Calculated properties

MnFe₄ (Fmmm, #69) by DFT (r2SCAN) => mean atomic volume 12.1 Å3/atom
BiRuO₅ (P1̄, #2) by r2SCAN+rVV10 => mean atomic volume 12.5 Å3/atom
Cu₃Sn₂O₅ (P4/nmm, #129) by r2SCAN+rVV10 => mean atomic volume 12.8 Å3/atom
Al₂RuO₆ (P3̄1m, #162) by DFT (r2SCAN) => mean atomic volume 9.2 Å3/atom
CaAuInO₄ (C2/c, #15) by DFT (r2SCAN) => mean atomic volume 15.2 Å3/atom
La12V6Sn (R-3), no spin by DFT (r2SCAN) => mean atomic volume 29.5 Å3/atom
Ra₄BaThNb₂O₁₂ (C2/m, #12), no spin by hybrid DFT (HSE06) => mean atomic volume 17.1 Å3/atom
ScRu₃Au (P3̄m1, #164) by DFT (r2SCAN) => mean atomic volume 16.0 Å3/atom
Cd3TeO5 (P3121) by r2SCAN+rVV10 => mean atomic volume 14.2 Å3/atom
calcite CaCO3 (R-3c) by DFT (r2SCAN) => mean atomic volume 12.3 Å3/atom [observed: volume 12.29 Å³/atom (298 K, diffraction)]
Cu₃In₂O₆ (C2/m, #12) by hybrid DFT (HSE06) => mean atomic volume 12.2 Å3/atom
Mg₃BiAs₂P (P3m1, #156) by r2SCAN+rVV10 => mean atomic volume 22.7 Å3/atom
GeWO₅ (P1̄, #2) by r2SCAN+rVV10 => mean atomic volume 10.5 Å3/atom
Si2B11P (Cmc21) by DFT (r2SCAN) => mean atomic volume 10.3 Å3/atom
GaSi (P-1) by DFT (r2SCAN) => mean atomic volume 19.9 Å3/atom
Bi2CoSnO6 (P21) by r2SCAN+U+rVV10 => mean atomic volume 12.9 Å3/atom